DFT results

When TaW3Mo4Ru4Pt4 (Immm) (-3% biaxial strain in the (001) plane) is calculated with r2SCAN meta-GGA, the volume is 14.5 A^3/atom.

We ran r2SCAN meta-GGA on HgSe (mercuric selenide) (P3_221) and found that its volume is 27.8 A^3/atom. When HgSe (F-43m) is measured, the volume is 27.98 Å³/atom (diffraction).

We ran r2SCAN meta-GGA on SrPd2In (P63/mmc) and found that its volume is 23.9 A^3/atom.

When Ir6Ge2Si (P-62m) is calculated with DFT (PBEsol), the volume is 13.8 A^3/atom.

When Ge2Bi2Te5 (Cm) (-0.8% biaxial strain in the (100) plane) is calculated with HSE06 hybrid DFT, the volume is 32.6 A^3/atom.

When Au3InSn2 (P6/mmm) is calculated with DFT (PBEsol), the volume is 23.5 A^3/atom.

We ran HSE06+D3(BJ) on C4F12O5Sb2 (C2/c) (at 1 GPa) and found that its volume is 13.3 A^3/atom. Experimentally, C4F12O5Sb2 (C2/c) at ambient pressure has a volume of 14.76 Å³/atom (diffraction).

When Cr4InTe8 (F-43m) (spins parallel) is calculated with DFT (PBEsol), the volume is 27.4 A^3/atom.

When C7H3F2Bi (P2_1/m) is calculated with r2SCAN+rVV10+SOC, the volume is 13.1 A^3/atom.

When Mg2HgZnS4 (Cm) (-3% biaxial strain in the (010) plane) is calculated with r2SCAN meta-GGA, the volume is 21.9 A^3/atom.

We ran non-SCC DFTB (tight binding) on SiO2 (I41/amd) and found that its volume is 8.2 A^3/atom. Experimentally, SiO2 (P3121) has a volume of 12.62 Å³/atom (diffraction).

When Ge3Sn5 (Fmm2) is calculated with GFN1-xTB (tight binding), the volume is 29.5 A^3/atom.

When BaPd5 (P6/mmm) is calculated with DFT (PBEsol), the volume is 18.7 A^3/atom.

We ran rev-vdW-DF2 on NbW2S5Te (Cm) and found that its volume is 19.7 A^3/atom.

We ran EAM (force field) on AuAl8 (I4/mmm) and found that its volume is 16.7 A^3/atom.

We ran PET-MAD-S 1.6+D3(BJ) (machine-learned potential) on C4H10N4Se2 (P-1) (at 4 GPa) and found that its volume is 8.6 A^3/atom.

When Na2CaBr4 (I4/mmm) is calculated with PET-OMat-S (machine-learned potential), the volume is 35.5 A^3/atom.

When CS2 (P42/mnm) (at 1 GPa) is calculated with rVV10, the volume is 23.4 A^3/atom.

We ran r2SCAN+D3(BJ) on AsSbSeTe2 (R3m) and found that its volume is 28.4 A^3/atom.

We ran DFT (PBEsol) on SrTaNO2 (Pmc2_1) (+1% uniaxial strain along [010]) and found that its volume is 13.2 A^3/atom.

We ran PET-OMat-S (machine-learned potential) on SrRuO3 (Imma) (-1% biaxial strain in the (010) plane) and found that its volume is 12.3 A^3/atom. As measured, unstrained SrRuO3 (Pnma) has a volume of 12.08 Å³/atom (diffraction).

We ran r2SCAN meta-GGA on CeCuHf2N4 (Cmcm) (+1.6% biaxial strain in the (001) plane) and found that its volume is 12.6 A^3/atom.

When Pt2PdNi4 (R3m) (spins ferromagnetic) is calculated with DFT (PBEsol), the volume is 12.6 A^3/atom.

We ran EAM (force field) on Ta2W3Mo2 (R-3m) (+1% biaxial strain in the (0001) plane) and found that its volume is 16.6 A^3/atom.

We ran DFT (PBEsol) on Ba2HfSTe2Se (Immm) and found that its volume is 31.5 A^3/atom.

We ran HSE06 hybrid DFT on SrSc2TiO6 (P4/mmm) and found that its volume is 12.4 A^3/atom.

When BaAu2Si (P6_3/mmc) is calculated with MACE-MPA-0 (machine-learned potential), the volume is 25.4 A^3/atom.

When Sc6GaSi (P-6m2) is calculated with r2SCAN meta-GGA, the volume is 20.5 A^3/atom.

When Pb5SnS6 (C2/m) is calculated with MACE-MPA-0 (machine-learned potential), the volume is 26.9 A^3/atom.

When LaHfSbO6 (P312) (+1% biaxial strain in the (11-20) plane) is calculated with BLYP, the volume is 15.7 A^3/atom.

We ran r2SCAN meta-GGA on Mg2Y3 (P4/mmm) and found that its volume is 29.0 A^3/atom.

We ran r2SCAN meta-GGA on Lu3PdNi2 (P4/mmm) (+2% biaxial strain in the (100) plane) and found that its volume is 18.8 A^3/atom.